DFT results

With PBE+D3(BJ), we obtain for PtTaTe$_{4}$ (#10) (at 6 GPa) a density of electronic states g(E) within roughly 0.2 eV on either side of the Fermi level of 0.572 states/eV per atom. With PBE, we obtain for ordered Si$_{0.5}$Ge$_{0.5}$ (#6) (-1.6% uniaxial strain along [010]) a lattice constant a of 6.534 Å, a length of lattice vector b of 3.888 Å, a c of 6.873 Å, a mass density of 3.831 g/cm^3, a mean NN distance of 2.401 Å and a shortest Si–neighbor distance in the first coordination shell of 2.372 Å. Measurements on unstrained AuSn2 (Pbca) find a volume of 23.72 Å³/atom (diffraction). Calculations on AuSn2 (Pbca) (+1.5% biaxial strain in the (001) plane) with PET-MAD-S 1.6 (machine-learned potential) yield a V/N of 25.1 Å³ per atom. Calculations on AlLu$_{2}$O$_{6}$Sc (#123) with PBE yield an orientationally averaged effective hole mass (harmonic average) of 0.826 m0.